First-principles data

| compound | symmetry | case | functional | remark | result | measured |
|---|---|---|---|---|---|---|
| ordered GeS0.5Se1.5 | - | neutral vacancy on the Se sublattice (V(Se)) (site 3 of 3) in a sheet, 36 atoms per supercell | DFT-r2SCAN | doubtful | E_vac − E_F 5.2 eV | - |
| C | Fmmm, #69 | substitutional P dopant (P(C)), on 1 of 48 sublattice sites | rVV10 | - | lattice constant a 2.486 Å; unit-cell edge length b 4.306 Å; mean distance between the dopant and its 3 nearest neighbours 1.716 Å | - |
| TaSSe | - | P substitutional on S (P(S)) in a sheet, on 1 of 12 sublattice sites | DFT-PBEsol | - | energy of substitution 1.4 eV | - |
| Co3Ni2Si10 | R-3m | Au substituting for Ni, 16.7% Au | DFT-r2SCAN | - | lattice constant a 3.794 Å; lattice parameter c 46.59 Å; mean distance between the dopant and its 8 nearest neighbours 2.507 Å; relative change in mean atomic volume 2.124 % | - |
| (001)-oriented gamma-TaNO surface | - | 19.2 Å thick layer | DFT-PBE | doubtful: it includes the strain energy of another functional's geometry | surface formation energy 1.0 J m⁻² | - |
| Pt3SSe5 | P3m1 | - | rev-vdW-DF2 | - | lattice constant a 3.751 Å; lattice parameter c 14.89 Å | - |
| (11-20)-oriented GaAl4As3Sb2 surface | R3m, #160 | 6.2 Å thick layer | DFT-r2SCAN | - | average nearest-neighbor distance ⟨d_NN⟩ 2.488 Å; film thickness measured between the outermost atomic centers 4.942 Å; shortest interatomic distance d_min 2.420 Å | - |
| FeNiI4 | - | Te substituting for I (next to 3 Ni) in a sheet, 4.17% Te | revPBE | - | M_tot per cell 33.09 Bohr magnetons; largest local magnetic moment (spin contribution) 3.408 Bohr magnetons | - |
| Si6Ge5Sn | P3m1, #156 | P substitutional on Si (P(Si)) (site 4 of 6), on 1 of 18 sublattice sites | PET-OMat-S (machine-learned potential) | - | energy of substitution -0.4 eV | - |
| AlBN2 | Cm, #8 | - | HSE06@PBE | - | calculated widest gap in the density of states around E_F 3.140 eV; calculated electronic gap between occupied and empty levels 3.140 eV | - |
| Ag2CuNiAu4Sn4 | C2/m, #12 | - | DFT (LDA) | - | mean density of states in a window of roughly ±0.4 eV centred on E_F 0.415 states/eV per atom | - |
| NbW2Si6 | C2/m, #12 | - | DFT-PBE | - | heat of formation -0.4 eV/atom | - |
| antifluorite Li2S | Fm-3m | (110) surface, 4.0 Å film | DFT-r2SCAN | - | CBM depth below vacuum 1.5 eV | - |
| (100)-oriented AlB2N3 surface | Imm2, #44 | 4.1 Å thick layer | DFT (LDA) | - | calculated E_g^dir 1.172 eV | - |
| (11-20)-oriented MgAl2N2 surface | R-3m, #166 | 6.1 Å thick layer | DFT-HSE06 | - | ionisation energy 4.3 eV | - |
| In6Se5S | Cm, #8 | - | PBE+D3 | doubtful: it includes the strain energy of another functional's geometry | heat of formation -0.6 eV/atom | - |
| Ti7WC4 | R3m, #160 | neutral C self-interstitial (C(i)), 24-site supercell, all Δμ = 0 relative to the elemental phases | SCAN | doubtful: it includes the strain energy of another functional's geometry | defect formation energy -2.4 eV | - |
| In2GaAl2AsSb4 | C2, #5 | - | DFT-r2SCAN | - | reciprocal of the direction-averaged inverse hole effective mass 0.113 m₀; energy of mixing ΔE_mix (reference states: Ga3Al2AsSb4 and In3Al2AsSb4, both in space group Imm2) 4.713 meV/atom | - |
| Sn3GeHf2N8 | Pm, #6 | - | DFT-PBEsol | doubtful | reciprocal of the direction-averaged inverse hole effective mass 1.379 m₀ | - |
| CdCl2 | R-3m, #166 | ultrathin sheet, thickness of 4 layers | vdW-DF-cx | - | cleaving energy 0.3 J m⁻² | - |
| MnCo2 | P-3m1, #164 | - | DFT-PBEsol | - | heat of formation 0.0 eV/atom | - |
| Cd2P3I | C2/c, #15 | - | revPBE | - | calculated bandgap 1.1 eV | band gap = 1.74 eV (powder) |
| Al5CuNi4 | C2/m, #12 | - | SevenNet-0 (machine-learned potential) | - | bulk modulus B 134 GPa | - |
| rock-salt ScN | Fm-3m | (001) surface, 17.9 Å film | DFT-PBE | doubtful: it includes the strain energy of another functional's geometry | surface formation energy 1.1 J m⁻² | - |